Computed values

Compound, Symmetry, System, Method, Remark, Magnetization M [μB per atom], experimental value
rhombohedral FeRu, No. 166, -, AM05, not the ground state, 0.73, -
tetragonal CdMn2Ni, No. 123, on the lattice of Mn2NiAg, LDA, -, 1.78, -
orthorhombic CuLi2O2, No. 71, -, PBEsol+U, -, 0.20, "saturation moment per atom 0.198 μB (single crystal, in a saturating field, 1.45 K, pulsed-field magnetization to 60 T)"
KFeTiF6, Imma, -, r2SCAN, -, 0.56, -
trigonal PtReSe4, No. 156, at 1.5 GPa, rev-vdW-DF2, -, 0.15, -
tetragonal Ba2MnO6Ti, No. 123, -, BLYP, not the ground state, 0.30, -
trigonal As2MnNi, No. 164, -3.6% biaxial strain in the (0001) plane, optB88-vdW, not the ground state, 0.53, -
rhombohedral Co2Fe2Ni, No. 160, -, PBEsol, -, 1.74, -
orthorhombic ErHf2Zr, No. 25, -, PBEsol, -, 0.64, -
orthorhombic GeLa3Ni5, No. 74, -, PBE, -, 0.00, -
trigonal Mn2Pd, No. 164, -, r2SCAN, not the ground state, 2.64, -
monoclinic CoHg2MgO4, No. 8, -, HSEsol, -, 0.00, -